DFT results

| compound | space group | case | theory | remark | result | experiment |
|---|---|---|---|---|---|---|
| In4Bi3Sb | I4mm | - | r2SCAN | doubtful: it relaxed to a cell whose proportions differ from the given one's by over 8% | bulk elastic modulus 28 GPa | - |
| Nb6Mo | C2/m | - | PBEsol | - | volume per atom 17.1 Å³/atom | - |
| Pd8TeSe | C2 | - | HSE03 | - | density of states within about 0.2 eV of the Fermi energy 0.519 states/eV per atom | - |
| ordered Al0.5Ga1.5Se2Te | Cm | - | PET-OMAD-S+D3(BJ) (machine-learned potential) | - | bulk elastic modulus 36 GPa | - |
| Ga4Al2As3Sb3 | P3m1 | +3% biaxial strain in (0001), no Poisson relaxation | N12-SX | - | calculated E_gap 0.19 eV | - |
| MnIn2Al6 | P-62c | - | HSE06 | - | density of states within about 0.4 eV of the Fermi energy 0.326 states/eV per atom; spin polarization ratio near the Fermi energy -1.62 %; maximum spin magnetic moment on a single atom 3.947 μ_B | - |
| Co2C | Pnnm | +1.6% uniaxial deformation along [001] | r2SCAN | - | lattice constant a 4.297 Å; lattice constant b 4.308 Å; cell parameter along the c axis 2.906 Å; density 8.018 g/cm3; avg. NN distance rNN 1.878 Å; minimum distance from C to its nearest neighbors 1.878 Å | Co2C (Pnnm): a = 4.465 Å (powder, on the paper's own axes); unstrained Co2C (Pnnm): density = 7.76 g/cm³ |
| Sr3In4O9 | R32 | - | SevenNet-l3i5 (machine-learned potential) | - | volume per atom 15.2 Å³/atom | - |
| AuAgCl6 | P312 | - | PBEsol | - | ΔHf -0.26 eV per atom | - |
| Fe3Co4Si | P4/mmm | - | PBEsol+SOC | - | net spin moment 1.72 μB per atom | - |
| CuZn5Ga4 | R-3m | - | SevenNet-l3i5 (machine-learned potential) | doubtful: it relaxed to a cell whose proportions differ from the given one's by over 8%; without LO-TO splitting | highest phonon wavenumber at q = 0 (without LO–TO splitting) 209 cm^-1 | - |
| ordered Ge0.75Sn0.25Se0.25Te0.75 | R3m | - | MACE-MPA-0 (machine-learned potential) | - | C44 13.89 GPa; ν_VRH 0.303; aggregate compressional wave velocity VP 2.910 km s⁻¹; S-wave velocity of the polycrystalline material 1.548 km s⁻¹; elastic-constant Debye temperature TD 168.3 K | - |
| LaInHgSe3 | Cmcm | - | HSE06 | - | calculated E_gap 1.32 eV | - |
| Ni2Ag2In5Bi | P3m1 | - | AM05 | doubtful: it includes the strain energy of another functional's geometry | ΔHf 0.04 eV per atom | - |
| GeSe | Pmma | in the GeS lattice | rev-vdW-DF2 | - | power reflection coefficient at 589 nm 27.40 %; optical constant n at 589 nm 3.116; k (589 nm) 0.475; optical constant n at 193 nm 1.365; k (193 nm) 2.270 | unstrained GeSe (Pnma): refractive index = 4.25 (at 589 nm) |
| V3ZnN2 | P63/mmc | in the Ti3ZnN2 lattice | PBEsol+DMFT | - | largest long-lived d-shell local moment in the paramagnetic state 0.610 μ_B; largest instantaneous d-electron local moment 1.964 μ_B; quasiparticle mass enhancement factor m*/mb 1.653 | - |